Computed values

Compound & Space group & System & Theory & Remark & Result & expt. \\
\hline
Li$_2$TaNbO$_6$ & R3 & -2% strain applied along the [0001] axis & GGA-PBEsol & - & orientationally averaged effective hole mass (harmonic average) 2.442 m_0; strain energy E$_s$ 2.910 meV atom⁻¹; uniaxial stress (+ tensile, − compressive) -4.244 GPa & - \\
B1 AlN & - & - & GGA-PBEsol & - & average volume per atom 8 Å^3/atom & AlN (P63mc): volume = 10.43 Å³/atom (diffraction) \\
Gd$_5$Pb$_3$Sn & P6$_3$/mcm & - & PBE+U & - & lattice parameter along the a axis 9.590 Å; c-axis lattice parameter 6.677 Å & - \\
4H-C & - & - & GGA-PBEsol & - & density 3.548 g cm⁻³; mean NN distance 1.537 Å; lattice parameter along the a axis 2.506 Å; c-axis lattice parameter 8.267 Å; ⟨d⟩ from the C site to its 4 NNs 1.540 Å & C (graphite, P63/mmc): density = 2.26 g/cm³ (298 K) \\
Fe$_2$CoPd & P4/mmm & applied [100]–[001] shear of +1.5% & EAM (force field) & - & strain energy E$_s$ 0.728 meV atom⁻¹; shear stress component 1.244 GPa & - \\
Al3As2Sb & P3m1 & +0.75% uniaxial strain along [1-100] & GGA-PBEsol & - & lattice parameter along the a axis 4.140 Å; c-axis lattice parameter 20.36 Å; density 3.895 g cm⁻³; mean NN distance 2.506 Å; minimum first-shell coordination distance d$_{min}$ of As 2.470 Å; longest As bond length in the first coordination shell 2.511 Å & - \\
rock salt MnSe & - & - & GGA-PBE & not the ground state & density 5.673 g cm⁻³; mean NN distance 2.696 Å; lattice parameter along the a axis 5.392 Å; ⟨d⟩ from the Se site to its 6 NNs 2.696 Å & density = 5.55 g/cm³ (288 K), a = 5.459 Å (rock salt) \\
r-BN & R3m & - & GW (G0W0@PBE) & - & calculated band gap E$_g$ 5.8 eV & optical gap = 5.95 eV (3-layer polytype, 8 K, micro-photoluminescence) \\
Ir$_6$AgNi & P$\bar{6}$m2 & - & GGA-PBEsol & - & density 19.52 g cm⁻³; mean NN distance 2.671 Å; lattice parameter along the a axis 5.439 Å; c-axis lattice parameter 4.382 Å; ⟨d⟩ from the Ir site to its 12 NNs 2.710 Å & - \\
rutile GeO$_2$ & - & - & GGA-PBEsol & - & density 6.105 g cm⁻³; mean NN distance 1.890 Å; lattice parameter along the a axis 4.435 Å; c-axis lattice parameter 2.893 Å; ⟨d⟩ from the Ge site to its 6 NNs 1.900 Å & density = 6.239 g/cm³ (tetragonal, 298 K), a = 4.396 Å (298 K, X-ray powder diffraction) \\
Pb$_3$SiC$_2$ & P3m1 & - & rVV10 & - & density of states within about 0.2 eV of the Fermi energy 0.345 states/eV per atom & - \\
MnI$_2$ & C2/m & -0.8% strain applied along the [010] axis & GGA-PBE & - & max. atomic spin moment m$_s$ 4.220 μB & unstrained MnI2 (CdI2 type, P-3m1): ordered moment = 4.6 μB (for Mn, helimagnetic phase) \\